As measured, V3O5 (P2/c) has an ordered moment of 1.28 μB (for V, the largest among four V sites, at 1.5 K, by neutron diffraction, on a powder). Calculations on V3O5 in P-1 with hybrid DFT (HSE06) yield a max. abs. magnetic moment per V atom (within atomic spheres) of 1.54 μ_B.
Calculations on Sr5Bi3O in I4/mcm with hybrid DFT (HSE06) yield a max. abs. magnetic moment per Bi atom (within atomic spheres) of 0.19 μ_B.
Calculations on K3BiNi2O6 in C2/m with hybrid DFT (HSE06) yield a max. abs. magnetic moment per Ni atom (within atomic spheres) of 1.73 μ_B.
Calculations on K2AgSnCl8 in P-1 with hybrid DFT (HSE06) yield a max. abs. magnetic moment per Ag atom (within atomic spheres) of 0.41 μ_B and a max. abs. magnetic moment per Cl atom (within atomic spheres) of 0.13 μ_B.
Calculations on Ca3EuV4O12 in Pm with hybrid DFT (HSE06) yield a max. abs. magnetic moment per Eu atom (within atomic spheres) of 6.21 μ_B and a max. abs. magnetic moment per V atom (within atomic spheres) of 0.94 μ_B.
With hybrid DFT (HSE06), we obtain for Ca2ZrMoO6 in P21/c a max. abs. magnetic moment per Mo atom (within atomic spheres) of 1.08 μ_B.
Calculations on Sr2CuF6 in Pba2 with hybrid DFT (HSE06) yield a max. abs. magnetic moment per Cu atom (within atomic spheres) of 0.83 μ_B.
Calculations on tetragonal tungsten bronze K2CeTa5O15 with hybrid DFT (HSE06) yield a max. abs. magnetic moment per Ce atom (within atomic spheres) of 0.96 μ_B.
Calculations on V4O7F5 in P1 with hybrid DFT (HSE06) yield a max. abs. magnetic moment per V atom (within atomic spheres) of 0.70 μ_B and a max. abs. magnetic moment per O atom (within atomic spheres) of 0.11 μ_B.
Calculations on Nb(O2)F5 in Imm2 with hybrid DFT (HSE06) yield a max. abs. magnetic moment per O atom (within atomic spheres) of 0.57 μ_B.
Calculations on C6H20CuMnO16 in P-1 with hybrid DFT (HSE06) yield a max. abs. magnetic moment per Mn atom (within atomic spheres) of 4.29 μ_B and a max. abs. magnetic moment per Cu atom (within atomic spheres) of 0.78 μ_B.
With hybrid DFT (HSE06), we obtain for Ni2F5 in C2/m a max. abs. magnetic moment per Ni atom (within atomic spheres) of 1.72 μ_B and a max. abs. magnetic moment per F atom (within atomic spheres) of 0.11 μ_B.